Computed values

At the r2SCAN meta-GGA level, Pd₄Se (P-42₁c) shows a total magnetic moment per atom of 0.00 μB/atom.
According to the bands' velocities (r²SCAN, with PBEsol's spin-orbit correction), Ca₄CdTl₃ (I4/mmm) has a plasma frequency (r2SCAN, with any SOC correction) of 4.62 eV.
According to r2SCAN meta-GGA, Nd6NpO12 (R-3) has a mean free path above which phonons carry half of the heat at 300 K (Boltzmann transport, r²SCAN) of 47.9 nm and a fractional four-phonon contribution to the inverse lifetime of heat-carrying phonons at 300 K from Boltzmann transport theory at the r2SCAN level of 6.0 %.
According to r²SCAN+U, CrVMoO₇ (P-1) (remark: without scattering by spins) has a κ_ph,a (300 K, r2SCAN+U BTE) of 3.03 W/(m·K), a b-axis lattice thermal conductivity κ_l at T = 300 K from Boltzmann transport theory at the r²SCAN+U level of 2.10 W/(m·K), a c-axis lattice thermal conductivity at 300 K from the Boltzmann transport equation with r2SCAN+U of 2.32 W/(m·K), a lattice thermal conductivity along the most conductive direction at 300 K (BTE, r2SCAN+U) of 3.11 W/(m·K) and an orientation-averaged κ_ph at 300 K with all elements monoisotopic (Boltzmann transport, r2SCAN with a Hubbard U correction) of 2.49 W/(m·K).
At the Boltzmann equation in the hybrid HSE06 level, MgGa₂GeN₄ (I-42m) shows a ratio of coherences' conductivity κ_C to total lattice thermal conductivity at 300 K (Boltzmann equation, HSE06) of 0.15 %, a κ_ph anisotropy ratio (max/min, 300 K, HSE06-BTE) of 1.01, a lowest principal lattice thermal conductivity κ_lat at T = 300 K with the HSE06 hybrid functional of 90.87 W/(m·K), a HSE06-BTE average phonon linewidth normalized by frequency at 300 K of 0.41 % and an orientationally averaged κ_ph at T = 300 K from the BTE with HSE06 force constants of 91.23 W/(m·K).
At the r2SCAN meta-GGA level, CaCu₄As₂ (R-3m) shows a heat of formation of -0.41 eV per atom.
According to r²SCAN, from the Fermi surface, InTa₂Se₄ (P-6m2) has a mean intraband plasma frequency of 2.13 eV.
According to Eliashberg theory (on r²SCAN's linear response, with PBEsol's spin-orbit correction), YPt₂In (P6₃/mmc) has an electronic heat capacity coefficient calculated with r2SCAN, after any correction for spin-orbit interaction of 8.63 mJ/(mol K²), a superconducting transition temperature from anisotropic Eliashberg theory in r2SCAN, including any correction for spin-orbit coupling of 0.6 K, an electron-phonon interaction constant λ of 0.47, a superconducting critical temperature T_c from the isotropic Eliashberg equations of 0.6 K, a London magnetic penetration depth of the defect-free crystal (r2SCAN plus any SOC correction) of 54 nm and an intrinsic coherence length ξ_0 (r²SCAN, SOC-corrected where applicable) of 829 nm.
According to r2SCAN meta-GGA, CaSn2O3 (Pnma) has a heat of formation of -1.95 eV per atom.
At the G0W0 with spin-orbit coupling level, BaBi₂O₆ (P-31m) shows a calculated energy band gap of 3.24 eV. In the lab, it shows a band gap of 2.6 eV (powder, 295 K, diffuse reflectance).
According to r²SCAN+rVV10, Ga₂As₂Te₅ (C2/m) has a heat of formation of -0.12 eV per atom.
At the r2SCAN meta-GGA level, a HfZr(11-22) slab (P-6m2) shows a surface energy of 2.03 J/m2.
At the r²SCAN+rVV10 level, MgPd₂Si (Pnma) shows a calculated energy band gap of 0.00 eV.
According to r²SCAN+rVV10, a Cu₂CdGeTe₃Se(100) slab (Cm) (remark: may be polar) has a surface energy of 0.53 J/m2.
At the r²SCAN's bands fitted to HSE06's (with spin-orbit coupling) level, Tl₃VSe₄ (I-43m) shows an input bandgap (HSE06+SOC) of 2.22 eV.
According to r2SCAN meta-GGA, Zr₃S₄ (Cmmm) has a calculated energy band gap of 0.00 eV.
According to r2SCAN meta-GGA, NdB (Cmcm) has a density ρ of 6.18 g/cm^3, an E_hull (compound itself excluded from the hull) of 21 meV atom⁻¹ and a N(E_F) of 0.72 per eV per atom.
According to r2SCAN meta-GGA, GdB2C2 (P4/mbm) has a site magnetic moment (max.) of 7.00 μB, a net magnetization of 0.00 T, a magnitude of the spin polarisation of the Fermi-level density of states of 0.00 % and an energy gain of the FM state over the most stable alternative spin configuration of -9 meV per magnetic atom.
At the HSE06 hybrid DFT level, jacobsite (MnFe₂O₄) shows a highest zone-centre vibrational wavenumber from HSE06, excluding the LO shift of 649 cm⁻¹, a HSE06 I_IR of the most intense line of 4170 km/mol per formula unit, a total IR intensity per unit volume (HSE06) of 74.28 km/mol per Å³, a HSE06 IR intensity ratio I_max/ΣI of 73 % and a strongest IR-active phonon frequency from the HSE06 hybrid functional of 289 cm⁻¹. Experimentally, MnFe2O4 (Fd-3m) has a highest zone-centre phonon of 609 cm⁻¹ (nanostructure, 6 nm, Raman).
At the HSE06 hybrid DFT level, SiTeS (P2₁/c) shows a calculated energy band gap of 2.29 eV.
At the phonons alone in r²SCAN, at 300 K level, YZr₅N₄ (C2/m) shows a r2SCAN electron mean free path at 300 K, including any spin-orbit correction of 4.3 nm and an intrinsic (phonon-limited) resistivity ρ_e-ph at T = 300 K (r²SCAN plus SOC correction, if any) of 52.01 μΩ-cm.
According to rev-vdW-DF2, Cu3HfTe4 (P21/m) has a density ρ of 7.45 g/cm^3, an E_hull (compound itself excluded from the hull) of 93 meV atom⁻¹ and a N(E_F) of 0.30 per eV per atom.
At the r²SCAN+U level, Cu2MgO4 (I41/amd) (no spin) shows a heat of formation of -1.23 eV per atom.
According to DD-r²SCANH with spin-orbit coupling, BiTiNbO6 (Pna21) has a calculated energy band gap of 3.78 eV.
At the r2SCAN meta-GGA level, CaTm₃Mn₄Si₄ (P4mm) shows a density ρ of 6.43 g/cm^3, an E_hull (compound itself excluded from the hull) of 33 meV atom⁻¹ and a N(E_F) of 0.60 per eV per atom.
At the r2SCAN meta-GGA level, a ZnBe₂Te₃(101) slab (Cc) shows a surface energy of 0.39 J/m2.
At the HSE06 hybrid DFT level, CoPSe (Pbca) shows a calculated energy band gap of 1.46 eV.
According to r²SCAN+rVV10, MgGa₂S₄ (R-3m) has an elastic shear modulus of 24 GPa and an elastic modulus (E) of 62 GPa.
At the r2SCAN meta-GGA level, a Mg₂OSe(001) slab (Pmmn) shows an ionization potential (IP) of 5.46 eV.
At the r²SCAN+rVV10 level, a TiW₇(102) slab (P4/mmm) shows a surface energy of 4.04 J/m2.
At the HSE06 hybrid DFT level, BaLaFeO₄ (I4mm) shows a calculated energy band gap of 3.47 eV.
According to Boltzmann equation in r²SCAN, with In's mass set to 69.7, spinel ZnIn₂O₄ (temperature: 300, mass of: In, mass: 69.7) has a coherence fraction κ_C/(κ_P + κ_C) at 300 K from r2SCAN BTE calculations with one element's mass modified of 3.10 %, a four-phonon scattering fraction for heat-carrying modes at 300 K from the Boltzmann transport equation with r2SCAN and an altered atomic mass for one element of 5.2 %, a κ-weighted median phonon MFP at 300 K with mass substitution on one element (Boltzmann transport, r2SCAN meta-GGA) of 110.4 nm, a r2SCAN phonon thermal conductivity in the a direction at 300 K from Boltzmann transport theory with one element's mass artificially altered of 18.26 W/(m·K), a κ_l,b (300 K, BTE, r2SCAN, mass substitution on one element) of 18.26 W/(m·K) and a lattice thermal conductivity along the c axis at 300 K (BTE, r2SCAN, one element's mass modified) of 18.26 W/(m·K).